Computed values

| Compound | Symmetry | System | measured | Method | Remark | Atomic volume [Å³/atom] |
|---|---|---|---|---|---|---|
| h-ZrRuP | P-62m | - | - | r2SCAN meta-GGA | - | 15.2 |
| PtCuZn4 | C2/m | - | - | r2SCAN+D3(BJ)-ATM | - | 13.4 |
| Sr4ZnAu | P4/mmm | - | - | HSE06 hybrid DFT | - | 40.4 |
| Ag2O3 | Fdd2 | -1% biaxial strain in the (100) plane | unstrained Ag2O3 (Fdd2): volume = 12.36 Å³/atom (diffraction) | HSE06 hybrid DFT | - | 12.5 |
| RhAg3Zn4 | P4/mmm | - | - | SevenNet-l3i5 (machine-learned potential) | - | 15.8 |
| InGaSb2P4 | Amm2 | - | - | optPBE-vdW | - | 22.7 |
| CdZn2OTe2 | Imm2 | - | - | SevenNet-l3i5 (machine-learned potential) | doubtful: it relaxed to a cell whose proportions differ from the given one's by over 8% | 24.3 |
| LiRhF4 | Cmmm | +2.4% uniaxial strain along [010] | - | PET-MAD-S 1.6 (machine-learned potential) | - | 11.3 |